When ordered CdGeAs1.5P0.5 [C2, monoclinic] is calculated with r²SCAN+rVV10, the lattice thermal conductivity along a at 300 K by the Boltzmann equation in r2SCAN is 6.86 W/(m K), the lattice thermal conductivity along b at 300 K by the Boltzmann equation in r2SCAN is 7.31 W/(m K), the lattice thermal conductivity along c at 300 K by the Boltzmann equation in r2SCAN is 7.29 W/(m K), the free path beyond which half of the heat is carried at 300 K by the Boltzmann equation in r2SCAN is 219.8 nm, the mean lattice thermal conductivity with one isotope of each element at 300 K by the Boltzmann equation in r2SCAN is 7.26 W/(m K) and the share of the heat-carrying phonons' scattering that is by four-phonon collisions at 300 K by the Boltzmann equation in r2SCAN is 12.8 %.
When Cs4Zn2SnGeTe8 [P-1] is calculated with r²SCAN+rVV10, the lattice thermal conductivity along a at 300 K by the Boltzmann equation in r2SCAN is 0.30 W/(m K), the lattice thermal conductivity along b at 300 K by the Boltzmann equation in r2SCAN is 0.31 W/(m K), the lattice thermal conductivity along c at 300 K by the Boltzmann equation in r2SCAN is 0.21 W/(m K), the free path beyond which half of the heat is carried at 300 K by the Boltzmann equation in r2SCAN is 9.6 nm, the mean lattice thermal conductivity with one isotope of each element at 300 K by the Boltzmann equation in r2SCAN is 0.28 W/(m K) and the share of the heat-carrying phonons' scattering that is by four-phonon collisions at 300 K by the Boltzmann equation in r2SCAN is 18.2 %.
When half-Heusler NbFeSb is calculated with DFT-r2SCAN, the lattice thermal conductivity along a at 300 K by the Boltzmann equation in r2SCAN is 30.50 W/(m K), the lattice thermal conductivity along b at 300 K by the Boltzmann equation in r2SCAN is 30.50 W/(m K), the lattice thermal conductivity along c at 300 K by the Boltzmann equation in r2SCAN is 30.50 W/(m K), the free path beyond which half of the heat is carried at 300 K by the Boltzmann equation in r2SCAN is 53.7 nm, the mean lattice thermal conductivity with one isotope of each element at 300 K by the Boltzmann equation in r2SCAN is 30.83 W/(m K) and the share of the heat-carrying phonons' scattering that is by four-phonon collisions at 300 K by the Boltzmann equation in r2SCAN is 3.0 %. In the lab, it shows a thermal conductivity of 17 W/(m K) (polycrystal, 295 K).
We ran DFT-r2SCAN on CaCoN [P42/mmc, tetragonal] (remark: without scattering by spins) and found that its lattice thermal conductivity along a at 300 K by the Boltzmann equation in r2SCAN is 29.19 W/(m K), its lattice thermal conductivity along b at 300 K by the Boltzmann equation in r2SCAN is 29.19 W/(m K), its lattice thermal conductivity along c at 300 K by the Boltzmann equation in r2SCAN is 7.47 W/(m K), its mean lattice thermal conductivity with one isotope of each element at 300 K by the Boltzmann equation in r2SCAN is 22.25 W/(m K) and its lattice thermal conductivity in its best direction at 300 K by the Boltzmann equation in r2SCAN is 29.19 W/(m K).
When PdSiSe3 [C2/m, monoclinic] is calculated with r²SCAN+rVV10, the lattice thermal conductivity along a at 300 K by the Boltzmann equation in r2SCAN is 1.05 W/(m K), the lattice thermal conductivity along b at 300 K by the Boltzmann equation in r2SCAN is 24.37 W/(m K), the lattice thermal conductivity along c at 300 K by the Boltzmann equation in r2SCAN is 1.25 W/(m K), the free path beyond which half of the heat is carried at 300 K by the Boltzmann equation in r2SCAN is 42.7 nm, the mean lattice thermal conductivity with one isotope of each element at 300 K by the Boltzmann equation in r2SCAN is 9.44 W/(m K) and the share of the heat-carrying phonons' scattering that is by four-phonon collisions at 300 K by the Boltzmann equation in r2SCAN is 12.7 %.
When Gd4Al4O11 [Pm, monoclinic] is calculated with DFT-r2SCAN (remark: without scattering by spins), the lattice thermal conductivity along a at 300 K by the Boltzmann equation in r2SCAN is 8.07 W/(m K), the lattice thermal conductivity along b at 300 K by the Boltzmann equation in r2SCAN is 7.00 W/(m K), the lattice thermal conductivity along c at 300 K by the Boltzmann equation in r2SCAN is 6.60 W/(m K), the mean lattice thermal conductivity with one isotope of each element at 300 K by the Boltzmann equation in r2SCAN is 7.26 W/(m K) and the lattice thermal conductivity in its best direction at 300 K by the Boltzmann equation in r2SCAN is 8.09 W/(m K).
When Mg4CdS5 [I-4m2] is calculated with DFT-r2SCAN, the lattice thermal conductivity along a at 300 K by the Boltzmann equation in r2SCAN is 15.07 W/(m K), the lattice thermal conductivity along b at 300 K by the Boltzmann equation in r2SCAN is 15.07 W/(m K), the lattice thermal conductivity along c at 300 K by the Boltzmann equation in r2SCAN is 5.95 W/(m K), the free path beyond which half of the heat is carried at 300 K by the Boltzmann equation in r2SCAN is 37.2 nm, the mean lattice thermal conductivity with one isotope of each element at 300 K by the Boltzmann equation in r2SCAN is 12.52 W/(m K) and the share of the heat-carrying phonons' scattering that is by four-phonon collisions at 300 K by the Boltzmann equation in r2SCAN is 12.8 %.
We ran DFT-r2SCAN on Y2IrO6 [P21/c, monoclinic] (remark: without scattering by spins) and found that its lattice thermal conductivity along a at 300 K by the Boltzmann equation in r2SCAN is 3.98 W/(m K), its lattice thermal conductivity along b at 300 K by the Boltzmann equation in r2SCAN is 4.77 W/(m K), its lattice thermal conductivity along c at 300 K by the Boltzmann equation in r2SCAN is 2.59 W/(m K), its mean lattice thermal conductivity with one isotope of each element at 300 K by the Boltzmann equation in r2SCAN is 3.71 W/(m K) and its lattice thermal conductivity in its best direction at 300 K by the Boltzmann equation in r2SCAN is 4.77 W/(m K).
We ran DFT-r2SCAN on LaOS [Cmce, orthorhombic] and found that its lattice thermal conductivity along a at 300 K by the Boltzmann equation in r2SCAN is 3.84 W/(m K), its lattice thermal conductivity along b at 300 K by the Boltzmann equation in r2SCAN is 7.05 W/(m K), its lattice thermal conductivity along c at 300 K by the Boltzmann equation in r2SCAN is 6.93 W/(m K), its free path beyond which half of the heat is carried at 300 K by the Boltzmann equation in r2SCAN is 30.9 nm, its mean lattice thermal conductivity with one isotope of each element at 300 K by the Boltzmann equation in r2SCAN is 5.95 W/(m K) and its share of the heat-carrying phonons' scattering that is by four-phonon collisions at 300 K by the Boltzmann equation in r2SCAN is 5.1 %.
We ran DFT-r2SCAN on InAl2F9 [P321, trigonal] and found that its lattice thermal conductivity along a at 300 K by the Boltzmann equation in r2SCAN is 3.28 W/(m K), its lattice thermal conductivity along b at 300 K by the Boltzmann equation in r2SCAN is 3.28 W/(m K), its lattice thermal conductivity along c at 300 K by the Boltzmann equation in r2SCAN is 5.18 W/(m K), its free path beyond which half of the heat is carried at 300 K by the Boltzmann equation in r2SCAN is 13.5 nm, its mean lattice thermal conductivity with one isotope of each element at 300 K by the Boltzmann equation in r2SCAN is 3.91 W/(m K) and its share of the heat-carrying phonons' scattering that is by four-phonon collisions at 300 K by the Boltzmann equation in r2SCAN is 9.9 %.
When SiTe [Cmc21, orthorhombic] is calculated with r²SCAN+rVV10, the lattice thermal conductivity along a at 300 K by the Boltzmann equation in r2SCAN is 13.27 W/(m K), the lattice thermal conductivity along b at 300 K by the Boltzmann equation in r2SCAN is 1.58 W/(m K), the lattice thermal conductivity along c at 300 K by the Boltzmann equation in r2SCAN is 13.89 W/(m K), the free path beyond which half of the heat is carried at 300 K by the Boltzmann equation in r2SCAN is 27.9 nm, the mean lattice thermal conductivity with one isotope of each element at 300 K by the Boltzmann equation in r2SCAN is 10.09 W/(m K) and the share of the heat-carrying phonons' scattering that is by four-phonon collisions at 300 K by the Boltzmann equation in r2SCAN is 9.6 %.
We ran r²SCAN+rVV10 on ScSb3Te6 [R-3m, rhombohedral] and found that its lattice thermal conductivity along a at 300 K by the Boltzmann equation in r2SCAN is 1.89 W/(m K), its lattice thermal conductivity along b at 300 K by the Boltzmann equation in r2SCAN is 1.89 W/(m K), its lattice thermal conductivity along c at 300 K by the Boltzmann equation in r2SCAN is 0.63 W/(m K), its free path beyond which half of the heat is carried at 300 K by the Boltzmann equation in r2SCAN is 33.8 nm, its mean lattice thermal conductivity with one isotope of each element at 300 K by the Boltzmann equation in r2SCAN is 1.48 W/(m K) and its share of the heat-carrying phonons' scattering that is by four-phonon collisions at 300 K by the Boltzmann equation in r2SCAN is 7.2 %.
We ran DFT-r2SCAN on ZnInAlO4 [Cmcm, orthorhombic] and found that its lattice thermal conductivity along a at 300 K by the Boltzmann equation in r2SCAN is 14.31 W/(m K), its lattice thermal conductivity along b at 300 K by the Boltzmann equation in r2SCAN is 16.02 W/(m K), its lattice thermal conductivity along c at 300 K by the Boltzmann equation in r2SCAN is 20.88 W/(m K), its free path beyond which half of the heat is carried at 300 K by the Boltzmann equation in r2SCAN is 116.8 nm, its mean lattice thermal conductivity with one isotope of each element at 300 K by the Boltzmann equation in r2SCAN is 17.35 W/(m K) and its share of the heat-carrying phonons' scattering that is by four-phonon collisions at 300 K by the Boltzmann equation in r2SCAN is 7.5 %.
We ran DFT-r2SCAN on perovskite LuGaO3 [Pnma, orthorhombic] and found that its lattice thermal conductivity along a at 300 K by the Boltzmann equation in r2SCAN is 6.05 W/(m K), its lattice thermal conductivity along b at 300 K by the Boltzmann equation in r2SCAN is 5.76 W/(m K), its lattice thermal conductivity along c at 300 K by the Boltzmann equation in r2SCAN is 6.46 W/(m K), its free path beyond which half of the heat is carried at 300 K by the Boltzmann equation in r2SCAN is 44.8 nm, its mean lattice thermal conductivity with one isotope of each element at 300 K by the Boltzmann equation in r2SCAN is 6.11 W/(m K) and its share of the heat-carrying phonons' scattering that is by four-phonon collisions at 300 K by the Boltzmann equation in r2SCAN is 10.5 %.
When Li3Be3As2P [P4/nmm, tetragonal] is calculated with DFT-r2SCAN, the lattice thermal conductivity along a at 300 K by the Boltzmann equation in r2SCAN is 8.56 W/(m K), the lattice thermal conductivity along b at 300 K by the Boltzmann equation in r2SCAN is 8.56 W/(m K), the lattice thermal conductivity along c at 300 K by the Boltzmann equation in r2SCAN is 2.65 W/(m K), the free path beyond which half of the heat is carried at 300 K by the Boltzmann equation in r2SCAN is 16.2 nm, the mean lattice thermal conductivity with one isotope of each element at 300 K by the Boltzmann equation in r2SCAN is 6.63 W/(m K) and the share of the heat-carrying phonons' scattering that is by four-phonon collisions at 300 K by the Boltzmann equation in r2SCAN is 9.2 %.
When RaTaNbSe4 [Pm, monoclinic] is calculated with DFT-r2SCAN (remark: without scattering by electrons), the lattice thermal conductivity along a at 300 K by the Boltzmann equation in r2SCAN is 1.28 W/(m K), the lattice thermal conductivity along b at 300 K by the Boltzmann equation in r2SCAN is 1.36 W/(m K), the lattice thermal conductivity along c at 300 K by the Boltzmann equation in r2SCAN is 0.68 W/(m K), the mean lattice thermal conductivity with one isotope of each element at 300 K by the Boltzmann equation in r2SCAN is 1.10 W/(m K) and the lattice thermal conductivity in its best direction at 300 K by the Boltzmann equation in r2SCAN is 1.36 W/(m K).
We ran DFT-r2SCAN on CsIn(TeO3)BrCl [P21/c, monoclinic] and found that its lattice thermal conductivity along a at 300 K by the Boltzmann equation in r2SCAN is 0.37 W/(m K), its lattice thermal conductivity along b at 300 K by the Boltzmann equation in r2SCAN is 0.57 W/(m K), its lattice thermal conductivity along c at 300 K by the Boltzmann equation in r2SCAN is 0.25 W/(m K), its free path beyond which half of the heat is carried at 300 K by the Boltzmann equation in r2SCAN is 3.6 nm, its mean lattice thermal conductivity with one isotope of each element at 300 K by the Boltzmann equation in r2SCAN is 0.40 W/(m K) and its share of the heat-carrying phonons' scattering that is by four-phonon collisions at 300 K by the Boltzmann equation in r2SCAN is 20.2 %.
When Ni5Al6O14 [C2/m, monoclinic] is calculated with DFT-r2SCAN (remark: without scattering by spins), the lattice thermal conductivity along a at 300 K by the Boltzmann equation in r2SCAN is 13.50 W/(m K), the lattice thermal conductivity along b at 300 K by the Boltzmann equation in r2SCAN is 20.97 W/(m K), the lattice thermal conductivity along c at 300 K by the Boltzmann equation in r2SCAN is 9.48 W/(m K), the mean lattice thermal conductivity with one isotope of each element at 300 K by the Boltzmann equation in r2SCAN is 15.00 W/(m K) and the lattice thermal conductivity in its best direction at 300 K by the Boltzmann equation in r2SCAN is 20.97 W/(m K).
We ran DFT-r2SCAN on La2Be2SiO7 [C2/c, monoclinic] and found that its lattice thermal conductivity along a at 300 K by the Boltzmann equation in r2SCAN is 6.47 W/(m K), its lattice thermal conductivity along b at 300 K by the Boltzmann equation in r2SCAN is 6.22 W/(m K), its lattice thermal conductivity along c at 300 K by the Boltzmann equation in r2SCAN is 6.93 W/(m K), its free path beyond which half of the heat is carried at 300 K by the Boltzmann equation in r2SCAN is 49.5 nm, its mean lattice thermal conductivity with one isotope of each element at 300 K by the Boltzmann equation in r2SCAN is 6.61 W/(m K) and its share of the heat-carrying phonons' scattering that is by four-phonon collisions at 300 K by the Boltzmann equation in r2SCAN is 6.7 %.
We ran DFT-r2SCAN on Gd3InO6 [R-3, rhombohedral] (remark: without scattering by spins) and found that its lattice thermal conductivity along a at 300 K by the Boltzmann equation in r2SCAN is 11.11 W/(m K), its lattice thermal conductivity along b at 300 K by the Boltzmann equation in r2SCAN is 11.11 W/(m K), its lattice thermal conductivity along c at 300 K by the Boltzmann equation in r2SCAN is 9.68 W/(m K), its mean lattice thermal conductivity with one isotope of each element at 300 K by the Boltzmann equation in r2SCAN is 10.70 W/(m K) and its lattice thermal conductivity in its best direction at 300 K by the Boltzmann equation in r2SCAN is 11.11 W/(m K).
We ran r²SCAN+rVV10 on Ag2In2Te3Se [C2] and found that its lattice thermal conductivity along a at 300 K by the Boltzmann equation in r2SCAN is 1.16 W/(m K), its lattice thermal conductivity along b at 300 K by the Boltzmann equation in r2SCAN is 1.07 W/(m K), its lattice thermal conductivity along c at 300 K by the Boltzmann equation in r2SCAN is 1.11 W/(m K), its free path beyond which half of the heat is carried at 300 K by the Boltzmann equation in r2SCAN is 51.2 nm, its mean lattice thermal conductivity with one isotope of each element at 300 K by the Boltzmann equation in r2SCAN is 1.11 W/(m K) and its share of the heat-carrying phonons' scattering that is by four-phonon collisions at 300 K by the Boltzmann equation in r2SCAN is 29.2 %.
When wurtzite-derived MgGeN2 is calculated with DFT-r2SCAN, the lattice thermal conductivity along a at 300 K by the Boltzmann equation in r2SCAN is 62.58 W/(m K), the lattice thermal conductivity along b at 300 K by the Boltzmann equation in r2SCAN is 66.05 W/(m K), the lattice thermal conductivity along c at 300 K by the Boltzmann equation in r2SCAN is 67.57 W/(m K), the free path beyond which half of the heat is carried at 300 K by the Boltzmann equation in r2SCAN is 279.9 nm, the mean lattice thermal conductivity with one isotope of each element at 300 K by the Boltzmann equation in r2SCAN is 72.27 W/(m K) and the share of the heat-carrying phonons' scattering that is by four-phonon collisions at 300 K by the Boltzmann equation in r2SCAN is 1.9 %.
When ThNiSn [Pnma, orthorhombic] is calculated with DFT-r2SCAN (remark: without scattering by electrons; metallic, and in good metals electrons carry most of the heat; the lattice part leaves out scattering by electrons, so may be too high), the lattice thermal conductivity along a at 300 K by the Boltzmann equation in r2SCAN is 1.20 W/(m K), the lattice thermal conductivity along b at 300 K by the Boltzmann equation in r2SCAN is 1.79 W/(m K), the lattice thermal conductivity along c at 300 K by the Boltzmann equation in r2SCAN is 1.37 W/(m K), the mean lattice thermal conductivity with one isotope of each element at 300 K by the Boltzmann equation in r2SCAN is 1.46 W/(m K) and the lattice thermal conductivity in its best direction at 300 K by the Boltzmann equation in r2SCAN is 1.79 W/(m K).
We ran r²SCAN+rVV10 on ordered GeSe0.75S0.25 [P-1, triclinic] and found that its lattice thermal conductivity along a at 300 K by the Boltzmann equation in r2SCAN is 4.95 W/(m K), its lattice thermal conductivity along b at 300 K by the Boltzmann equation in r2SCAN is 4.83 W/(m K), its lattice thermal conductivity along c at 300 K by the Boltzmann equation in r2SCAN is 2.08 W/(m K), its free path beyond which half of the heat is carried at 300 K by the Boltzmann equation in r2SCAN is 36.9 nm, its mean lattice thermal conductivity with one isotope of each element at 300 K by the Boltzmann equation in r2SCAN is 4.15 W/(m K) and its share of the heat-carrying phonons' scattering that is by four-phonon collisions at 300 K by the Boltzmann equation in r2SCAN is 9.0 %.
When CuIn2AsTe2 [I-4m2] is calculated with r²SCAN+rVV10, the lattice thermal conductivity along a at 300 K by the Boltzmann equation in r2SCAN is 9.74 W/(m K), the lattice thermal conductivity along b at 300 K by the Boltzmann equation in r2SCAN is 9.74 W/(m K), the lattice thermal conductivity along c at 300 K by the Boltzmann equation in r2SCAN is 6.48 W/(m K), the free path beyond which half of the heat is carried at 300 K by the Boltzmann equation in r2SCAN is 130.8 nm, the mean lattice thermal conductivity with one isotope of each element at 300 K by the Boltzmann equation in r2SCAN is 8.73 W/(m K) and the share of the heat-carrying phonons' scattering that is by four-phonon collisions at 300 K by the Boltzmann equation in r2SCAN is 18.3 %.
When In2Ga3O6N [P3m1, trigonal] is calculated with DFT-r2SCAN, the lattice thermal conductivity along a at 300 K by the Boltzmann equation in r2SCAN is 22.05 W/(m K), the lattice thermal conductivity along b at 300 K by the Boltzmann equation in r2SCAN is 22.05 W/(m K), the lattice thermal conductivity along c at 300 K by the Boltzmann equation in r2SCAN is 13.31 W/(m K), the free path beyond which half of the heat is carried at 300 K by the Boltzmann equation in r2SCAN is 103.5 nm, the mean lattice thermal conductivity with one isotope of each element at 300 K by the Boltzmann equation in r2SCAN is 19.29 W/(m K) and the share of the heat-carrying phonons' scattering that is by four-phonon collisions at 300 K by the Boltzmann equation in r2SCAN is 3.2 %.
We ran r²SCAN+rVV10 on TaOBr2 [C2/m] and found that its lattice thermal conductivity along a at 300 K by the Boltzmann equation in r2SCAN is 13.64 W/(m K), its lattice thermal conductivity along b at 300 K by the Boltzmann equation in r2SCAN is 1.05 W/(m K), its lattice thermal conductivity along c at 300 K by the Boltzmann equation in r2SCAN is 11.35 W/(m K), its free path beyond which half of the heat is carried at 300 K by the Boltzmann equation in r2SCAN is 39.9 nm, its mean lattice thermal conductivity with one isotope of each element at 300 K by the Boltzmann equation in r2SCAN is 9.36 W/(m K) and its share of the heat-carrying phonons' scattering that is by four-phonon collisions at 300 K by the Boltzmann equation in r2SCAN is 9.0 %.
When ThIrSb [P63mc, hexagonal] is calculated with DFT-r2SCAN (remark: without scattering by electrons; metallic, and in good metals electrons carry most of the heat; the lattice part leaves out scattering by electrons, so may be too high), the lattice thermal conductivity along a at 300 K by the Boltzmann equation in r2SCAN is 1.21 W/(m K), the lattice thermal conductivity along b at 300 K by the Boltzmann equation in r2SCAN is 1.21 W/(m K), the lattice thermal conductivity along c at 300 K by the Boltzmann equation in r2SCAN is 1.64 W/(m K), the mean lattice thermal conductivity with one isotope of each element at 300 K by the Boltzmann equation in r2SCAN is 1.36 W/(m K) and the lattice thermal conductivity in its best direction at 300 K by the Boltzmann equation in r2SCAN is 1.64 W/(m K).
When LaY3Rh3PtSbTe3 [P63mc, hexagonal] is calculated with r²SCAN+rVV10 (remark: without scattering by electrons; metallic, and in good metals electrons carry most of the heat; the lattice part leaves out scattering by electrons, so may be too high), the lattice thermal conductivity along a at 300 K by the Boltzmann equation in r2SCAN is 2.60 W/(m K), the lattice thermal conductivity along b at 300 K by the Boltzmann equation in r2SCAN is 2.60 W/(m K), the lattice thermal conductivity along c at 300 K by the Boltzmann equation in r2SCAN is 1.34 W/(m K), the mean lattice thermal conductivity with one isotope of each element at 300 K by the Boltzmann equation in r2SCAN is 2.19 W/(m K) and the lattice thermal conductivity in its best direction at 300 K by the Boltzmann equation in r2SCAN is 2.60 W/(m K).
When 2H ε-GaSe is calculated with r²SCAN+rVV10, the lattice thermal conductivity along a at 300 K by the Boltzmann equation in r2SCAN is 25.70 W/(m K), the lattice thermal conductivity along b at 300 K by the Boltzmann equation in r2SCAN is 25.70 W/(m K), the lattice thermal conductivity along c at 300 K by the Boltzmann equation in r2SCAN is 1.69 W/(m K), the free path beyond which half of the heat is carried at 300 K by the Boltzmann equation in r2SCAN is 132.6 nm, the mean lattice thermal conductivity with one isotope of each element at 300 K by the Boltzmann equation in r2SCAN is 18.63 W/(m K) and the share of the heat-carrying phonons' scattering that is by four-phonon collisions at 300 K by the Boltzmann equation in r2SCAN is 10.1 %. In the lab, it shows a thermal conductivity of 16.2 W/(m K) (single crystal, in the basal plane, 300 K, read from curves of Guseinov & Rasulov 1966) and a thermal conductivity of 2 W/(m K) (single crystal, along c, 300 K, read from curves of Guseinov & Rasulov 1966).
We ran r²SCAN+rVV10 on LaAgSe2 [P-421m, tetragonal] and found that its lattice thermal conductivity along a at 300 K by the Boltzmann equation in r2SCAN is 0.94 W/(m K), its lattice thermal conductivity along b at 300 K by the Boltzmann equation in r2SCAN is 0.94 W/(m K), its lattice thermal conductivity along c at 300 K by the Boltzmann equation in r2SCAN is 1.00 W/(m K), its free path beyond which half of the heat is carried at 300 K by the Boltzmann equation in r2SCAN is 9.6 nm, its mean lattice thermal conductivity with one isotope of each element at 300 K by the Boltzmann equation in r2SCAN is 0.97 W/(m K) and its share of the heat-carrying phonons' scattering that is by four-phonon collisions at 300 K by the Boltzmann equation in r2SCAN is 19.7 %.
When K6NaGeVO8 [P21, monoclinic] is calculated with DFT-r2SCAN, the lattice thermal conductivity along a at 300 K by the Boltzmann equation in r2SCAN is 0.72 W/(m K), the lattice thermal conductivity along b at 300 K by the Boltzmann equation in r2SCAN is 0.85 W/(m K), the lattice thermal conductivity along c at 300 K by the Boltzmann equation in r2SCAN is 0.70 W/(m K), the free path beyond which half of the heat is carried at 300 K by the Boltzmann equation in r2SCAN is 9.7 nm, the mean lattice thermal conductivity with one isotope of each element at 300 K by the Boltzmann equation in r2SCAN is 0.77 W/(m K) and the share of the heat-carrying phonons' scattering that is by four-phonon collisions at 300 K by the Boltzmann equation in r2SCAN is 22.5 %.